Simulation summary

HSEsol run on Se2 W1, Sc replacing W in a sheet, 14.3% Sc-doped finished: theoretical highest occupied to lowest unoccupied eigenvalue gap = 0.000 eV
TASK run on Be3Mn4Si3O12Se in P-43n (remark: not the ground state) finished: net magnetization = 0.87 μB/atom
r2SCAN run on Ag3 In3 Mg1(0001) in #148, 11.1 Å thick finished: specific surface energy = 0.90 J/m^2
r2SCAN run on Mg1 Se2 Zr1(10-10) in #194, 9.6 Å thick finished: specific surface energy = 1.07 J/m^2
r2SCAN+SOC run on Ge1 Si5 W3(110) in #107, 4.6 Å thick finished: near-Fermi-level density of states (DOS, window half-width ≈ 0.2 eV) = 0.672 states/eV per atom
HSE06 run on Hf3 N6 Ta1 Zr2 in #156 finished: formation energy from the elements = -1.66 eV per atom
PBEsol run on Co1 Si1 V1 in #186 finished: near-Fermi-level density of states (DOS, window half-width ≈ 0.2 eV) = 0.357 states/eV per atom
TM run on Ag3 Co2 Cu4 In1 in #38 (remark: doubtful: it includes the strain energy of another functional's geometry) finished: mixing enthalpy with respect to I4/mmm CoAg2Cu2 and I4/mmm CoIn2Cu2 = -48.53 meV atom⁻¹
HSE06 run on Cd1 S2 Zn1, film with its surfaces parallel to the (110) planes, ~10 Å thick ({21-30} of the parent hexagonal lattice), outermost S replaced by Te finished: ionization potential = 6.01 eV
HSE06 run on BaVAsO6 in P312 finished: formation energy from the elements = -2.18 eV per atom
r2SCAN run on La1 Ni1 Pd1 Sb2(100) in #129, 9.1 Å thick finished: average distance from each atom to its closest neighbor = 2.660 angstrom, separation of the film's two opposite outermost atomic planes = 7.379 angstrom, minimum nearest-neighbour distance = 2.460 angstrom
HISS run on half-Heusler MgPdSb in F-43m, (110) surface, 11.1 Å film finished: vacuum work function = 4.49 eV
r2SCAN run on C6 Hf2 Nb3 Ta1 in #164, neutral C-site vacancy (next to 6 Nb), 48 atoms per supercell, pure elements as reference (remark: doubtful) finished: defect formation enthalpy ΔH_f = 0.33 eV
r2SCAN run on Ba6 Ca1 Mg1, film with its surfaces parallel to the (100) planes, film thickness ca. 10 Å, Miller indices {110} in the underlying tetragonal lattice, Eu substitution at the outermost Ca positions (remark: doubtful: the cell isn't fully relaxed) finished: net magnetization = 0.68 μB/atom
GW (G0W0 from r2SCAN) run on Cu1 In1 S1 Te1 in #9 finished: theoretical lowest direct band-gap energy E_dir = 0.748 eV
r2SCAN run on Mn1 Ru2 Ta3, film with its surfaces parallel to the (110) planes, approximately 9 Å thick, with Ti on the outermost Mn sites (remark: doubtful) finished: near-Fermi-level density of states (DOS, window half-width ≈ 0.2 eV) = 0.873 states/eV per atom
v2-sregTM run on Mo1 Pt2 in #63, neutral O in an interstitial position, simulation box of 36 atoms finished: near-Fermi-level density of states (DOS, window half-width ≈ 0.4 eV) = 0.596 states/eV per atom
HSE06 run on Al3 Pt2 in #164 finished: near-Fermi-level density of states (DOS, window half-width ≈ 0.2 eV) = 0.147 states/eV per atom
PBEsol run on Ba2YTaO6 in I4/m, (100) surface, 8.9 Å film finished: theoretical lowest direct band-gap energy E_dir = 3.463 eV [experimental value: bulk Ba2YTaO6 (Fm-3m): band gap = 4.6 eV (powder, diffuse reflectance)]
HISS run on Ge2 K2 O7 Pb2(10-10) in #147, 10.0 Å thick finished: ionization potential = 5.88 eV
HSE06 run on Cu6 Lu1 O8 in #225 finished: near-Fermi-level density of states (DOS, window half-width ≈ 0.4 eV) = 0.328 states/eV per atom, G_Hill = 44.28 GPa, VRH-averaged elastic modulus E = 120.4 GPa, single-crystal elastic constant C11 = 198.0 GPa, single-crystal elastic constant C12 = 116.0 GPa, single-crystal elastic constant C44 = 46.62 GPa
LDA run on Hf1 S8 Sn2 Zr1 in #12, Se replacing S (next to 1 Hf, 1 Sn and 1 Zr), substituted fraction x = 1/16 (remark: doubtful: it includes the strain energy of another functional's geometry) finished: energy of substitution = 0.44 eV
r2SCAN+SOC run on In2 Sr2 Zn1 in #12, neutral In-site vacancy (next to 2 Zn), 30 atoms per supercell, pure elements as reference (remark: doubtful: it includes the strain energy of another functional's geometry) finished: defect formation enthalpy ΔH_f = 1.41 eV
r2SCAN+D3(BJ)-ATM run on Nb1 Ti5(010) in #38, 9.8 Å thick finished: vacuum work function = 3.34 eV